DFT results

formula	space group	experiment	theory	theoretical VBM–CBM gap [eV]
monoclinic ReK2Br4Cl2	C2/m	-	hybrid DFT (HSE06)	2.7
monoclinic SnGe2O6	C2/c	-	GW (G0W0@r2SCAN)	5.2
triclinic C14H9F3N3	P-1	-	hybrid DFT (HSE06)	1.6
monoclinic CrCuRbTe2Se	P21/m	-	hybrid DFT (HSE06)	0.0
K3Pu2VS6	C2/m	-	hybrid DFT (HSE06)	1.0
orthorhombic MgSrGe2	Pnma	-	hybrid DFT (HSE06)	0.0
hexagonal Zn4AuMn	P6/mmm	-	DFT (r2SCAN)	0.0
SrSn3Te4	Cmmm	-	hybrid DFT (HSE06)	0.5
rhombohedral AuCoS2	R-3m	-	DFT (r2SCAN)	0.6
monoclinic Ni4Hf3As4	Pm	-	DFT (r2SCAN)	0.0
tetragonal Ga4Pd3Sr2Si	P-4m2	-	DFT (r2SCAN)	0.0
C2H12ClNNa2O8P2	P21/m	-	hybrid DFT (HSE06)	7.0
BaMnSiSe4	P21/m	-	hybrid DFT (HSE06)	2.4
SrNi2P4	I4/mmm	-	DFT (r2SCAN)	0.0
Ge7Si9	P1	-	hybrid DFT (HSE06)	1.1
cubic PuYK2O6	Fm-3m	-	hybrid DFT (HSE06)	3.2
rhombohedral Na2SrC2O6	R-3	-	hybrid DFT (HSE06)	6.1
Tl2Ag2PaSe4	C2/m	-	hybrid DFT (HSE06)	1.6
monoclinic AgSbS2	P2/c	AgSbS2 (miargyrite, monoclinic, Cc): band gap 1.72 eV (powder, diffuse reflectance spectroscopy)	hybrid DFT (HSE06)	1.2
orthorhombic Ni5HfO10B2	Pnma	-	hybrid DFT (HSE06)	4.5
monoclinic C2HO2Cl3	P21/c	-	hybrid DFT (HSE06)	6.1
orthorhombic Al2PbO5	Cmcm	-	DFT (r2SCAN)	2.0
hexagonal GaTaZrC	P-6m2	-	DFT (r2SCAN)	0.0
monoclinic Au5Ag6Sb	C2/m	-	DFT (r2SCAN)	0.0